First-principles data

orthorhombic ordered GaP₀.₅As₀.₅ (space group Cmm2, no. 35), -2% [100] uniaxial strain by DFT (LDA) -> calculated band gap 0.94 eV [observed: unstrained GaP0.5As0.5 (alloy, F-43m): band gap = 2.0 eV (300 K)]
wurtzite GaP by PBE+SOC -> calculated band gap 1.28 eV [observed: GaP (P63mc): band gap = 2.19 eV (nanostructure, film, 10 K, photoluminescence excitation)]
tetragonal CoFeNiPd (space group P4mm, no. 99) by DFT-PBEsol -> calculated band gap 0.00 eV
β-ClCs, under 3 GPa by DFT-PBEsol -> calculated band gap 5.06 eV [observed: ClCs (ClCs type, Pm-3m) at ambient pressure: band gap = 8.3 eV (mostly low-temperature values)]
tetragonal ordered AlP₀.₅Sb₀.₅ (space group P-4m2, no. 115) by HSE06@PBE -> calculated band gap 1.23 eV
orthorhombic Mg₂S₃SeZn₂ (space group Amm2, no. 38) by HSE06@PBE -> calculated band gap 3.10 eV
orthorhombic BrGePPb (space group Pmn2₁, no. 31), ε_biax = +2% in the (010) plane by DFT (LDA) -> calculated band gap 0.61 eV
rhombohedral AlAsGaSb (space group R3m, no. 160), ε_biax = -2% in the (0001) plane by DFT (r2SCAN) -> calculated band gap 0.58 eV
rhombohedral S₂Se₄Sn₃ (space group R3, no. 146) by HSE06@PBE -> calculated band gap 1.26 eV
hexagonal SSeSn (space group P6₃mc, no. 186), ε_biax = -0.75% in the (0001) plane by DFT-PBE -> calculated band gap 0.57 eV [observed: SSeSn (alloy, P-3m1): band gap = 1.59 eV (nanostructure, diffuse reflectance)]
hexagonal GaSiY (space group P-62m, no. 189) by DFT-PBEsol -> calculated band gap 0.00 eV
cubic AlLaO₆PbSn (space group F-43m, no. 216) by HSE03 -> calculated band gap 4.73 eV